Calculated properties

wurtzite ZnS [P63mc] was studied in rVV10, where its cell volume per atom equals 20.3 Å3/atom. When it is measured, the volume is 19.81 Å³/atom (diffraction). Within HSE06, In₂Ag₂GeSe₆ [Cc, monoclinic] is found to have a cell volume per atom of 27.3 Å3/atom. Experimentally, it has a volume of 25.76 Å³/atom (diffraction). Within r2SCAN+rVV10, Ga₂BaGe₂O₈ [P2₁/c, monoclinic] is found to have a cell volume per atom of 15.4 Å3/atom. Measurements on Ga2BaGe2O8 (P21/c) find a volume of 15.61 Å³/atom (diffraction). AuTeI [P21/c] was studied in PBE0, where its cell volume per atom equals 36.5 Å3/atom. Experiment gives AuTeI (P21/c) a volume of 32.36 Å³/atom (diffraction).